[optB88-vdW] AlCo3 [Pm-3m]: mean atomic volume = 11.3 Å³ per atom
[PET-OMat-S (machine-learned potential)] intermetallic SrGa4 [I4/mmm]: mean atomic volume = 21.9 Å³ per atom; vs lab value: volume = 21.22 Å³/atom (120 K, diffraction)
[DFT (PBEsol)] diamond cubic Si [Fd-3m]: mean atomic volume = 20.1 Å³ per atom; vs lab value: volume = 20.02 Å³/atom (diffraction)
[PET-OMAD-S (machine-learned potential)] In2NP [P3m1]: mean atomic volume = 20.2 Å³ per atom
[DFT (PBEsol)] hcp Na: mean atomic volume = 36.3 Å³ per atom; vs lab value: volume = 37.81 Å³/atom (5 K, diffraction)
[DFT (PBE)] ordered InP0.5Sb0.5 [P3m1]: mean atomic volume = 31.0 Å³ per atom
[GFN1-xTB (tight binding)] ordered In0.5Ga0.5P [Cm]: mean atomic volume = 24.1 Å³ per atom
[PET-OMat-S (machine-learned potential)] cobalt aluminum oxide CoAlO3 [R-3]: mean atomic volume = 8.7 Å³ per atom